At the HSEsol level, BaMgIn3 [I-4m2, No. 119] (at 2 GPa) shows a calculated VBM–CBM gap of 0.00 eV.
At the PBEsol level, Sr2NiSeO6 [I4/m, No. 87] (in the Sr2NiTeO6 lattice) shows a calculated VBM–CBM gap of 0.00 eV.
According to SCAN, InOBr (indium oxide bromide) [Pmmn, No. 59] has a calculated VBM–CBM gap of 2.65 eV.
At the mBEEF level, AuAsSe [P2_1/m, No. 11] (at 6 GPa) shows a calculated VBM–CBM gap of 0.00 eV.
According to r2SCAN-L, Ta4Mo3 [I4/mmm, No. 139] (-1% [100] uniaxial strain) has a calculated VBM–CBM gap of 0.00 eV.
According to HSE06+D3(BJ), TiSn3SSe7 [Pm] (-1.6% biaxial strain in the (001) plane) has a calculated VBM–CBM gap of 0.00 eV.
According to HSE06, Ga5Sn3 [P4/mmm, No. 123] (remark: doubtful: it relaxed to a cell whose proportions differ from the given one's by over 8%) has a calculated VBM–CBM gap of 0.00 eV.
At the RS-DDH level, C10H5ClS3 [P-1, No. 2] shows a calculated VBM–CBM gap of 2.59 eV.
At the HSE06 level, CuWS4 [P2/c, No. 13] (at 4 GPa) shows a calculated VBM–CBM gap of 0.00 eV.
In the lab, CuPS3 (P42/mnm) shows a band gap of 2.2 eV (298 K, UV-vis diffuse reflectance). At the HSE06 level, CuPS3 [C2/m, No. 12] (C2/m ordering, 43% unlike pairs) shows a calculated VBM–CBM gap of 0.00 eV.
In the lab, PdTe (P63/mmc) shows a band gap of 0 eV (a metal, no gap). According to HSE12, kotulskite (palladium monotelluride) [P6_3/mmc, No. 194] has a calculated VBM–CBM gap of 0.00 eV.
According to evGW@r2SCAN, ordered Al2Se2Te0.5S0.5 [Pmm2, No. 25] (+3% equibiaxial strain in (100)) has a calculated VBM–CBM gap of 4.10 eV.